Computed values

scotlandite (lead sulfite) by HSE06 hybrid DFT -> total magnetic moment per atom 0.0 μB per atom
Lu3C2Sb (P63/mmc, No. 194) by r2SCAN meta-GGA -> shear modulus μ 47 GPa, tensile modulus 122 GPa
Al8Sb7N (F-43m, No. 216) by DFT (PBEsol) -> total magnetic moment per atom 0.0 μB per atom
palladium silicide (P-62m, No. 189), (30-32) surface by DFT (PBEsol) -> surface formation energy 1.7 J/m2
Ca4MgO5 (I4, No. 79) by r2SCAN+rVV10 -> mass per unit volume 3.42 g cm⁻³, energy relative to competing phases 67 meV per atom, cohesive energy Ec 5.65 eV atom⁻¹
PbMg8Be7Te16 (I-4) by HSEsol -> total magnetic moment per atom 0.0 μB per atom
Li4Hf3S8 (R-3m, No. 166) by r2SCAN+rVV10 -> formation energy from the elements -1.7 eV atom⁻¹
CsKTe2 (P-62m) by HSE06 hybrid DFT -> calculated E_gap 1.3 eV
GdCu9In2 (P4/mbm, No. 127) by r2SCAN meta-GGA -> mass per unit volume 9.15 g cm⁻³, energy relative to competing phases 7 meV per atom, cohesive energy Ec 3.81 eV atom⁻¹, density of states at the Fermi energy 0.46 per eV per atom
WMo (Fd-3m, No. 227), dilute-limit Mn incorporation by r2SCAN meta-GGA -> Mn solution enthalpy 0.41 eV, solution energy of Mn at the solubility limit 0.41 eV, Mn solute misfit volume ΔV -1.9 Å³
Li3InO3 (P-31c, No. 163) by r2SCAN meta-GGA -> shear modulus μ 65 GPa, tensile modulus 162 GPa
ThCr2Si2-type SrCo2Si2, (103) surface, ISPIN = 1 by r2SCAN meta-GGA -> surface formation energy 1.4 J/m2
PtAsP (P213, No. 198), (210) surface by r2SCAN meta-GGA (remark: may be polar) -> surface formation energy 1.7 J/m2
NbNiSi (Pnma, No. 62), (210) surface, ISPIN = 1 by r2SCAN+rVV10 -> surface formation energy 2.6 J/m2
LiNiSnO4 (Imma, No. 74), neutral O vacancy, at the O-rich extreme by r2SCAN+U -> formation energy 1.9 eV
shortite Na2Ca2(CO3)3 by G₀W₀@r2SCAN -> calculated G₀W₀ gap 8.22 eV; vs expt.: optical gap = 6.05 eV (powder, UV cutoff edge in diffuse reflectance)